DFT-PBE gives Zn2CdSnO4 [Pm, No. 6] (remark: doubtful) a direction-averaged hole mass mh (harmonic mean) of 1.509 m_0.
DFT (LDA) predicts that Bi3Sb3Se4S2 [P3m1, No. 156] (at 3 GPa) has a computed band gap of 0.00 eV.
PBE+U gives Mn2TeO4 [P21/c, No. 14] a magnetic moment of 0.00 μB/atom.
DFT-PBEsol predicts that Sn2Mn3V3 [Amm2, No. 38] (+1.6% isotropic strain within the (001) plane) has a mean density of states in a window of roughly ±0.2 eV centred on EF of 0.868 states/eV per atom, a spin polarisation in the vicinity of the Fermi level of 21.76 %, a largest local spin magnetic moment μ_spin of 1.513 Bohr magnetons, a ΔE vs. the undeformed cell of 4.556 meV atom⁻¹ and an average in-plane stress (σxx + σyy)/2 (tensile > 0) of 3.444 GPa.
PET-OMat-S (machine-learned potential) predicts that rutile hafnia [P42/mnm, No. 136] has a volume per atom of 12.7 Å³/atom. When HfO2 (P21/c) is measured, the volume is 11.53 Å³/atom (diffraction).
PBE0@PBE gives beryllium fluoride [Ibam, No. 72] a computed direct band gap of 11.35 eV.
revPBE+D3(BJ) gives silver(I) bromide [Fm-3m, No. 225] (in the AgCl lattice) a direction-averaged hole mass mh (harmonic mean) of 0.452 m_0. In the lab, unstrained AgBr (Fm-3m) shows a hole mass of 0.79 m_e (single crystal, polaron mass; one of two values from band anisotropy, cyclotron resonance).
DFT-r2SCAN gives W2MoCrN4 [P-3m1] (-3% uniaxial strain along [0001]) (remark: doubtful) a unit-cell parameter a of 2.856 Å, a c of 10.75 Å, a mass per unit volume of 12.50 g/cc, a ⟨dNN⟩ of 2.111 Å, a minimum first-shell coordination distance d_min of N of 2.072 Å and a maximum distance from N to its first-shell neighbors of 2.205 Å.